hybrid DFT (HSE06) predicts that monoclinic BaAl4O7 (space group C2/c) (ε_[001] = +1.2%, uniaxial) has a cell parameter a of 13.20 angstrom, a unit-cell edge length b of 9.215 angstrom, a unit-cell edge length c of 5.685 angstrom, a ρ of 3.554 g/cm³, a nearest-neighbor distance averaged over all atoms of 1.825 angstrom and a minimum first-shell distance around Al of 1.722 angstrom.
DFT (PBEsol) predicts that monoclinic FePd2Ni (space group P2/m) has a cell parameter a of 4.504 angstrom, a unit-cell edge length b of 2.676 angstrom, a unit-cell edge length c of 4.618 angstrom, a ρ of 10.41 g/cm³, a nearest-neighbor distance averaged over all atoms of 2.608 angstrom and an angle β between the conventional lattice vectors a and c of 110.2 °.
DFT (r2SCAN) predicts that tetragonal Nb5CuAl4 (space group P4/mmm) (under biaxial strain of +0.8% in the (110) plane) has a cell parameter a of 2.802 angstrom, a unit-cell edge length c of 20.78 angstrom, a ρ of 6.475 g/cm³, a nearest-neighbor distance averaged over all atoms of 2.787 angstrom, a minimum first-shell distance around Cu of 2.751 angstrom and a maximum first-shell Cu–neighbour separation r_max of 2.802 angstrom.
r2SCAN+D3(BJ) gives AsP3 (space group R3m) (-2.25% biaxial strain in the (0001) plane) a cell parameter a of 3.355 angstrom, a unit-cell edge length c of 27.71 angstrom, a ρ of 3.096 g/cm³, a nearest-neighbor distance averaged over all atoms of 2.309 angstrom, a minimum first-shell distance around P of 2.276 angstrom and a maximum first-shell P–neighbour separation r_max of 2.341 angstrom.
DFT (PBEsol) predicts that orthorhombic MnB4 (space group Immm) has a cell parameter a of 2.933 angstrom, a unit-cell edge length b of 4.588 angstrom, a unit-cell edge length c of 5.347 angstrom, a ρ of 4.532 g/cm³ and a nearest-neighbor distance averaged over all atoms of 1.774 angstrom. Measurements on MnB4 (monoclinic) find a density of 4.45 g/cm³ (theoretical density).
DFT (r2SCAN) predicts that orthorhombic Sr3Zn2Sn2 (space group Immm) (under biaxial strain of -1.5% in the (001) plane) has a cell parameter a of 4.532 angstrom, a unit-cell edge length b of 4.814 angstrom, a unit-cell edge length c of 19.50 angstrom, a ρ of 4.925 g/cm³, a nearest-neighbor distance averaged over all atoms of 2.929 angstrom and a minimum first-shell distance around Zn of 2.474 angstrom.
DFT (r2SCAN) gives Cs3RbIr2Cl2Br10 (space group Pmm2) (at 8 GPa) a cell parameter a of 6.845 angstrom, a unit-cell edge length b of 6.859 angstrom, a unit-cell edge length c of 9.794 angstrom, a ρ of 6.279 g/cm³, a nearest-neighbor distance averaged over all atoms of 2.639 angstrom and a minimum first-shell distance around Cs of 3.422 angstrom.
DFT (r2SCAN) predicts that monoclinic AlTeS (space group P21/c) has a cell parameter a of 6.711 angstrom, a unit-cell edge length b of 4.587 angstrom, a unit-cell edge length c of 9.125 angstrom, a ρ of 4.413 g/cm³, a nearest-neighbor distance averaged over all atoms of 2.483 angstrom and an angle β between the conventional lattice vectors a and c of 90.21 °.
DFT (r2SCAN) predicts that monoclinic PdPtB (space group P2/m) (under biaxial strain of +0.75% in the (001) plane) has a cell parameter a of 4.567 angstrom, a unit-cell edge length b of 3.225 angstrom, a unit-cell edge length c of 5.282 angstrom, a ρ of 13.34 g/cm³, a nearest-neighbor distance averaged over all atoms of 2.120 angstrom and a minimum first-shell distance around B of 2.101 angstrom.
DFT (r2SCAN) gives Ge3Si2C (space group Cm) (-2% biaxial strain in the (001) plane) a cell parameter a of 12.03 angstrom, a unit-cell edge length b of 3.555 angstrom, a unit-cell edge length c of 5.274 angstrom, a ρ of 4.638 g/cm³, a nearest-neighbor distance averaged over all atoms of 2.119 angstrom and a minimum first-shell distance around C of 1.998 angstrom.
DFT (r2SCAN) predicts that rhombohedral Ag3AsSe3 (space group R3c) (under biaxial strain of -1.5% in the (0001) plane) has a cell parameter a of 11.20 angstrom, a unit-cell edge length c of 9.222 angstrom, a ρ of 6.320 g/cm³, a nearest-neighbor distance averaged over all atoms of 2.480 angstrom, a minimum first-shell distance around Ag of 2.546 angstrom and a maximum first-shell Ag–neighbour separation r_max of 2.849 angstrom. Measurements on unstrained Ag3AsSe3 (R3c) find a = 11.299, c = 8.759 Å (diffraction).
DFT (PBEsol) predicts that orthorhombic FeGaAl (space group Pmmm) has a cell parameter a of 2.660 angstrom, a unit-cell edge length b of 4.039 angstrom, a unit-cell edge length c of 4.080 angstrom, a ρ of 5.778 g/cm³ and a nearest-neighbor distance averaged over all atoms of 2.424 angstrom.